First-principles data

Compound	Symmetry	expt.	Theory	Calculated VBM–CBM gap [eV]
hexagonal Li$_{2}$Mg$_{3}$Hg$_{3}$	P6$_{3}$/mcm	-	r2SCAN+rVV10	0.00
orthorhombic Ga$_{5}$SbP$_{4}$	Imm2	-	HSE	1.33
RbCuBr2	P42/m	-	DD-r2SCANH with spin-orbit coupling	5.73
rubidium fluorosulfite	P21/m	-	r2SCAN+rVV10	4.55
LiBiO2	Ibam	-	HSE	3.16
rhombohedral KOCN (potassium cyanate)	R3m	-	B3LYP	6.00
trigonal BaAuBr	P$\bar{3}$m1	-	r2SCAN+rVV10	0.09
CsAu(IO3)4	C2	band gap = 2.6 eV	HSE	3.70
KInTe2	I4/mcm	-	DD-RSH-CAM with spin-orbit coupling	1.95
tetragonal CsPbH	P4/nmm	-	r²SCAN	0.00
alpha-NaFeO2-type potassium bismuth sulfide	-	optical gap = 1.55 eV (at room temperature, by diffuse reflectance, on a powder)	HSE	2.11
orthorhombic CsSCN (cesium thiocyanate)	Pnma	-	DD-RSH-CAM with spin-orbit coupling	7.31
orthorhombic PbLuInS$_{4}$	Pnma	-	HSE	2.16
RhTe	Fm-3m	-	r²SCAN	0.00
orthorhombic Li$_{2}$CaSi$_{3}$	Cmcm	-	GGA-PBEsol	0.00
InGaO3	Ibca	InGaO3 (β-Ga2O3 type, C2/m): band gap = 3.3 eV (approximate)	HSE	3.03